Computed values

Compound & Symmetry & Case & Method & Remark & Result & expt. \\
\hline
In₈La₂SrBa₅ & I4/mmm, No. 139 & - & HSEsol & doubtful: the cell and its end members may not have kept one structure & mixing energy relative to Sr₃LaIn₄ and Ba₃LaIn₄ in the P4/mmm structure -5.005 meV per atom & - \\
(0 1 0)-oriented Au₂Rb₂SeTe surface & Amm2, No. 38 & 10.5 Å thick film & HSEsol & doubtful: the cells may differ in a second way, such as a distortion that only some of them made, so their differences needn't come from the stated change & calculated bandgap 2.4 eV & - \\
PtNiAl3 & P21/m & - & SG4 & - & calculated bandgap 0.0 eV & - \\
(1 0 0)-oriented ZnPt₂ScSr surface & I4̄m2, No. 119 & 6.3 Å thick film & r2SCAN+SOC & - & calculated bandgap 0.0 eV & - \\
PbTa₃S₆ & P6₃/mcm, No. 193 & - & r2SCAN+SOC & - & N(E) within ~0.4 eV of EF 0.297 states/eV per atom & - \\
CuIrMg₃ & Cmcm, No. 63 & - & DFT-r2SCAN & - & average volume per atom 16 Å^3/atom & - \\
chalcopyrite-type zinc germanium phosphide & - & rhenium-on-germanium substitution (Re_Ge), 1 out of 8 & DFT-HSE06 & doubtful & calculated max. energy gap near EF 0.447 eV & undoped ZnGeP2 (I-42d): band gap = 2.0 eV (single crystal, absorption edge and electroreflectance) \\
Ga₅InS₆ & P3m1, No. 156 & germanium-on-indium substitution (Ge_In), 1 out of 4 & DFT (LDA) & doubtful: it includes the strain energy of another functional's geometry & substitution energy 1.4 eV & - \\
Ga₂InPtLa & P4/nmm, No. 129 & - & DFT-HSE06 & - & N(E) within ~0.4 eV of EF 0.358 states/eV per atom & - \\
Ti2PdNi2 & P4/mbm & (100) surface, 10.1 Å film & TM & - & E_vac − EF 4.1 eV & - \\
rammelsbergite (NiAs2) & Pnnm & - & PET-OMat-S (machine-learned potential) & - & average volume per atom 17 Å^3/atom & volume = 16.29 Å³/atom (diffraction) \\
(0 1 0)-oriented Sc₆Sb₅Te surface & C2/m, No. 12 & 18.5 Å thick film & DFT-PBEsol & - & E_surf 1.2 J/m2 & - \\
CsClF2 & C2/m & S substituting for Cl, 1 in 8 & DFT-HSE06 & - & calculated occupied-unoccupied gap 2.009 eV; total spin magnetic moment of the cell 1 μ_B; maximum local spin moment 0.395 μ_B & - \\
K2NaGa3Te6 & C2/m & - & PET-MAD-S 1.6 (machine-learned potential) & - & formation energy -0.6 eV per atom & - \\
Zn₂Cu₉Ge & P4/mmm, No. 123 & - & DFT-HSE06 & - & N(E) within ~0.4 eV of EF 0.215 states/eV per atom & - \\
Sc₆P₂S₃O & P1̄, No. 2 & - & DFT-PBEsol & - & N(E) within ~0.4 eV of EF 0.387 states/eV per atom & - \\
Al₂GaInP₄ & I4̄2m, No. 121 & tin-on-aluminum substitution (Sn_Al), 1 out of 16 & DFT-r2SCAN & - & lattice parameter along the a axis 5.590 Å; lattice constant c 11.14 Å; mean dopant–neighbour distance over the 4 closest atoms 2.519 Å; atomic volume change ΔΩ/Ω0 0.560 % & - \\
PdZrMg & P31m, No. 157 & tantalum-on-zirconium substitution (Ta_Zr), 1 out of 9 & DFT-PBEsol & - & N(E) within ~0.4 eV of EF 0.855 states/eV per atom & - \\
Ga₂CuSc₂ & C2/m, No. 12 & - & DFT-r2SCAN & - & formation energy -0.6 eV per atom & - \\
Sn₂Ge₅Se₃Te₄ & P1, No. 1 & neutral vacancy on the selenium sublattice (V_Se) (4-fold site), supercell of 28 atoms & DFT-r2SCAN & - & avg. 1NN radial relaxation around the defect (+ outward, − inward) -0.421 Å; displacement d_max of the most displaced host atom 2.155 Å & - \\
Bi₂Si₃O₉ & P6₃/m, No. 176 & zinc-on-bismuth substitution (Zn_Bi), 1 out of 4 & DFT-PBEsol & - & calculated max. energy gap near EF 3.920 eV; calculated occupied-unoccupied gap 0.000 eV & - \\
(0 0 1)-oriented SmKF₄ surface & Pnma, No. 62 & 15.3 Å thick film & DFT-r2SCAN & - & VBM depth below vacuum 5.3 eV & - \\
Nb₃Ti₃Hf₂C₄ & P3m1, No. 156 & - & MS-PBEl & - & N(E) within ~0.4 eV of EF 0.658 states/eV per atom & - \\
Hf₅N₄ & R3̄m, No. 166 & zirconium-on-hafnium substitution (Zr_Hf) (site 1 of 3), 1 out of 20 & DFT-r2SCAN & doubtful & substitution energy -0.1 eV & - \\